Compound	Space group	Case	Method	Calculated lowest direct bandgap [eV]	lab value
AlInO3	R3c	-	DFT (LDA)	2.204	-
AlB4GaN6	Pm	-	GLLB-SC	4.963	-
BiTaF8	Cmmm	at 1.5 GPa	PBE+D3(BJ)	3.058	-
MoO8TaV	Cm	-	r²SCAN+rVV10	1.858	-
rock-salt ClNa	Fm-3m	-	PBE+D4	4.976	band gap 8.5 eV (ClNa type)
RbOH	Cmcm	+1.5% shear strain between [010] and [001]	HSE06@PBE	4.978	-
Ge4S7Se	R3m	on the lattice of Sn4S7Se	DFT-HSE06	1.071	-
GeO6Ti2	C222	-1.2% uniaxial strain along [100]	GLLB-SC	6.309	-
O2Zr	P42/nmc	-	GW (G0W0@LDA)	5.780	O2Zr (tetragonal, P42/nmc): smallest direct gap 5.87 eV (film, nanostructure, 5 nm layers in Al2O3 nanolaminate, Al2O3 absorption subtracted, optical transmission and reflection)
O3RuTi	R3c	-	DFT-PBEsol	0.385	-
Cd3S4Zn	P3m1	-	DFT-PBE	1.177	-
Sc3C2Cl	P-3m1	-	DFT-PBE	0.434	-
Pb2ZrSnO6	P4/mmm	-	HSE06@PBE	3.567	-
perovskite F3KZn	Pm-3m	-	GW (G0W0@PBE)	9.159	-
Ga4P3As	Amm2	on the lattice of Ga4P3Sb	DFT-PBE	0.601	-
NaHZr2O5	Cm	-	PBE+D3(BJ)	3.301	-
GeSi	P3m1	-	GFN1-xTB (tight binding)	0.420	-
BaPbHf2O6	P4/mmm	+2.25% biaxial strain in the (110) plane	DFT-PBEsol	3.391	-
Si2GeO6	C222	+2% biaxial strain in the (001) plane	DFT (LDA)	4.676	-
Na2TaNbO6	Amm2	-	HSE06@PBE	4.391	-
LiBiO2	R-3m	-	DFT-PBE	1.457	-
F2LiRb	C2/c	+1% uniaxial strain along [100]	DFT-PBE	6.514	-
HfSnGe2O8	Cmm2	+2.4% biaxial strain in the (010) plane, other dimensions held	mBJ	2.933	-
zinc-blende ZnSe	F-43m	-	PBEsol+D3(BJ)	1.159	band gap 2.8 eV (0 K)
AlGa5N6	P3m1	+2.4% biaxial strain in the (0001) plane, other dimensions held	GW (G0W0@PBE)	3.010	-
AlGaMgO4	Imma	-	PBE0@PBE	6.437	-
Al2AsSb	P3m1	+1.5% uniaxial strain along [1-100]	GW (G0W0@PBE)	0.829	-
I6PbRb2Sn	P4/mmm	-	DFT-PBE	0.836	-
GaInS3	R-3	-	PBE0@PBE	1.908	GaInS3 (P61): band gap 2.73 eV (imaging spectroscopic ellipsometry)
NbO4Y	I-4m2	at 4 GPa	DFT-PBEsol	2.423	NbO4Y (C2/c) at ambient pressure: optical gap 4.4 eV (luminescence excitation spectrum)
BiLiO6Zr2	P4/mmm	on the lattice of LiBiGe2O6	HSE03	3.857	-
O3SrTi	R3m	-	DFT-r2SCAN	2.925	O3SrTi (cubic perovskite): smallest direct gap 3.75 eV (298 K, Gamma-Gamma)